formula & space group & case & measured & theory & remark & result \\
\hline
PbAu & P2$_1$/m & - & - & DFT (PBEsol) & without LO-TO splitting & top zone-centre optical mode 110 cm-1 \\
Pt$_2$Si$_2$S$_3$O$_3$ & Cm & - & - & SCAN+rVV10 & doubtful: the cell and its end members may not have kept one structure & energy of mixing ΔE$_{mix}$ (reference states: PtSiS$_3$ and PtSiO$_3$, both in space group C2/m) -0.176 meV/atom \\
WOF$_3$ & Cmcm & - & - & optPBE-vdW & - & ΔH$_f$ -2.6 eV/atom \\
Al$_3$Lu$_4$N$_7$ & R3m & - & - & PET-OMat-S (machine-learned potential) & - & ΔH$_f$ -1.5 eV/atom \\
Al$_3$Rh$_2$Ti & P4/mmm & +1.5% (001) biaxial strain & - & HISS & - & lowest Γ-point phonon frequency excluding acoustic modes (imaginary reported as negative) 117.6 cm-1 \\
ε-indium monoselenide & - & - & band gap 1.31 eV (4 K, near-band-edge photoluminescence peak) & r2SCAN+D3(BJ) & - & calculated band gap E$_g$ 0.8 eV \\
CuPdCo & Imm2 & - & - & MACE-MPA-0 (machine-learned potential) & - & cell volume per atom 13 Å³ per atom \\
Ni5Pb & R32 & - & - & MACE-MPA-0 (machine-learned potential) & - & VRH shear modulus G 48.25 GPa; Young's modulus E in the Hill approximation 131.0 GPa; single-crystal elastic constant C11 223.6 GPa; single-crystal elastic constant C12 133.7 GPa; single-crystal elastic constant C13 104.8 GPa; single-crystal elastic constant C33 245.6 GPa \\
SnMgCuAgTe$_4$ & I$\bar{4}$ & uniaxial [001] strain of -1% & - & r2SCAN+D3(BJ)-ATM & - & cell volume per atom 31 Å³ per atom \\
Al$_2$CaSe$_4$ & I422 & - & - & DFT (PBEsol) & - & conduction-band effective mass 0.37 m₀ \\
MoW$_3$Ta$_2$ & Amm2 & - & - & PET-OMat-S (machine-learned potential) & - & aggregate shear-wave velocity V$_S$ 2.392 km/s; θ$_D$ from elastic constants 312.4 K \\
Mg$_2$CaN$_2$O$_8$ & P$\bar{3}$ & - & - & MACE-MPA-0 (machine-learned potential) & - & VRH shear modulus G 22.71 GPa; Young's modulus E in the Hill approximation 61.60 GPa; single-crystal elastic constant C11 105.2 GPa; single-crystal elastic constant C12 50.33 GPa; single-crystal elastic constant C13 51.48 GPa; single-crystal elastic constant C33 129.2 GPa \\
Ga$_6$AgPt & P$\bar{6}$m2 & - & - & PET-OMAD-S (machine-learned potential) & doubtful: it relaxed to a cell whose proportions differ from the given one's by over 8%; without LO-TO splitting & top zone-centre optical mode 183 cm-1 \\
BiNb$_2$Cs$_3$O$_9$ & P$\bar{3}$m1 & - & - & DFT (PBEsol) & - & lowest Γ-point phonon frequency excluding acoustic modes (imaginary reported as negative) -181.2 cm-1 \\
Ga3AlSbAs3 & Pm & - & - & DFT (PBEsol) & - & bulk modulus K 65 GPa \\
LiLaSTe & P3m1 & - & - & mBEEF & - & calculated band gap E$_g$ 2.6 eV \\